Simulation summary

A sheet of W3S4Se2 (-1.2% biaxial strain in its plane) was studied in DFT-r2SCAN (remark: doubtful), where its EA equals 3.39 eV.
Within DFT-PBEsol, an atomically thin sheet of MoSSe (+6% in-plane biaxial strain) (remark: doubtful) is found to have an EA of 4.64 eV.
Measurements on Co (Im-3m) find an ordered moment of 1.7 μB (film, for Co). bcc cobalt was studied in DFT-r2SCAN, where its DOS within ~0.2 eV of E$_{F}$ equals 0.966 states/eV per atom, its mean carrier speed at the Fermi energy equals 4.868 10⁵ m/s, its degree of spin polarisation around E$_{F}$ equals -72.67 %, its largest single-site spin moment (m$_{max}$) equals 1.995 μ_B and its ΔE vs. HCP equals -28.64 meV/atom.
ZnHgO$_{2}$ (P3m1, no. 156) was studied in DFT-r2SCAN, where its atomic volume equals 14.2 Å3/atom.
Within GFN1-xTB (tight binding), 3R-tungsten disulphide ([1-100]–[0001] shear strain: +3.6%) is found to have an energy difference ΔE with respect to the unstrained lattice of 1.139 meV/atom and a shear stress σ$_{s}$ of 0.628 GPa.
Within rigid-ion Morse (force field), Sc$_{2}$BaSi$_{2}$O$_{8}$ (P-3, no. 147) (remark: doubtful: it relaxed to a cell whose proportions differ from the given one's by over 8%) is found to have a c$_{44}$ of 20.87 GPa, an isotropic Poisson ratio (VRH) of 0.329, a polycrystalline longitudinal sound velocity of 5.470 km/s, a transverse acoustic velocity v$_{T}$ in polycrystalline form of 2.759 km/s and a Θ$_{D}$ (elastic) of 358.4 K.
Within WC, Sn2GePb (Pmm2) is found to have a DOS within ~0.2 eV of E$_{F}$ of 0.151 states/eV per atom and a mean carrier speed at the Fermi energy of 6.110 10⁵ m/s.
Pd4Al3Si (R3) was studied in DFT-PBE, where its DOS within ~0.2 eV of E$_{F}$ equals 0.207 states/eV per atom.
As measured, Ba0.5Sr0.5TiO3 (alloy, Pm-3m) has an optical gap of 3.05 eV (film, spin-coated at 5500 rpm on Si(100), annealed 850 C, reflectance Tauc plot). Within DFT-PBEsol, BaSrTi2O6 (Fm-3m) (-1.5% uniaxial strain along [111]) is found to have a theoretical VBM–CBM gap of 1.78 eV.
Within HSE06@PBE, LiCs$_{5}$Se$_{3}$ (P-62m, no. 189) (at 2 GPa) is found to have a theoretical VBM–CBM gap of 2.18 eV.
Within MACE-MPA-0 (machine-learned potential), NbSi$_{3}$C$_{4}$ (P-4m2, no. 115) is found to have a bulk modulus K of 179 GPa.
Within r²SCAN+D3(BJ), Ga$_{4}$SeTe$_{5}$ (Cm, no. 8) (at 4 GPa) is found to have a density of 6.726 g/cc and a nearest-neighbor distance averaged over all atoms of 2.654 Å.
Within DFT-PBEsol, SnZrPb$_{2}$O$_{6}$ (Amm2, no. 38) ((100) in-plane biaxial strain of -1.5%) is found to have an atomic volume of 13.8 Å3/atom.
SnAu$_{5}$ (R32, no. 155) ((0001) plane strained biaxially by +1.5%, remaining dimensions unchanged) was studied in DFT-r2SCAN (remark: doubtful: the k-mesh, or the interpolation on it, may be too coarse), where its nearest-neighbor distance averaged over all atoms equals 2.954 Å, its shortest Sn–X distance (X in the first shell) equals 2.999 Å and its longest Sn bond length in the first coordination shell equals 3.000 Å.
Within DFT-PBEsol, Al$_{3}$GaO$_{6}$ (R-3, no. 148) ((0001) in-plane biaxial strain of -2%) is found to have a min. optical phonon freq. at Γ (imag. as negative) of 216.0 1/cm, a mean clamped-ion dielectric constant of 3.329, a direction-averaged n(0) of 1.825 and a birefringence (n$_{e}$ − n$_{o}$) of 0.038.
Within DFT-PBEsol, Ge$_{2}$SiN$_{4}$ (I-42d, no. 122) ((001) in-plane biaxial strain of +2%) is found to have a strain perpendicular to the (001) plane of -2.151 %.
Measurements on ZnY (Pm-3m) find a = 3.577 Å. Within DFT-PBEsol, B2 ZnY is found to have a length of lattice vector a of 3.518 Å, a density of 5.886 g/cc and a nearest-neighbor distance averaged over all atoms of 3.046 Å.
Within DFT-PBE, Hf2ZrCN2 (I4/mmm) (-1.6% biaxial strain in the (001) plane) is found to have a length of lattice vector a of 3.193 Å, a cell length c of 13.96 Å, a density of 11.39 g/cc, a nearest-neighbor distance averaged over all atoms of 2.260 Å, a shortest C–X distance (X in the first shell) of 2.258 Å and a longest C bond length in the first coordination shell of 2.273 Å.
Within PET-OMat-S (machine-learned potential), Co6AgNi (P-6m2) is found to have a c$_{44}$ of 68.24 GPa, an isotropic Poisson ratio (VRH) of 0.311, a polycrystalline longitudinal sound velocity of 5.391 km/s, a transverse acoustic velocity v$_{T}$ in polycrystalline form of 2.822 km/s and a Θ$_{D}$ (elastic) of 413.7 K.
As measured, CrLaGe3 (P63/mmc) has a saturation moment per atom of 0.25 μB (hexagonal). CrLaGe$_{3}$ (P6$_{3}$/mmc, no. 194) was studied in DFT (LDA), where its magnetic moment per atom equals 0.24 μB/atom.
Cs$_{2}$NaLaCl$_{6}$ (cesium sodium lanthanum chloride) (P4/mmm, no. 123) (at 8 GPa) was studied in DFT-r2SCAN, where its theoretical minimum direct band gap equals 4.320 eV.
MoHfNa$_{2}$O$_{6}$ (R3, no. 146) ([1-100] axis strained uniaxially by +1%) was studied in PET-OMat-S (machine-learned potential), where its atomic volume equals 12.3 Å3/atom.
Within DFT-PBEsol, AcN (actinium nitride) (P6$_{3}$mc, no. 186) ((0001) in-plane biaxial strain of -0.75%) is found to have a DOS within ~0.2 eV of E$_{F}$ of 0.077 states/eV per atom.
TiMo3Se4Te4 (P3m1) was studied in SCAN, where its DOS within ~0.4 eV of E$_{F}$ equals 0.291 states/eV per atom.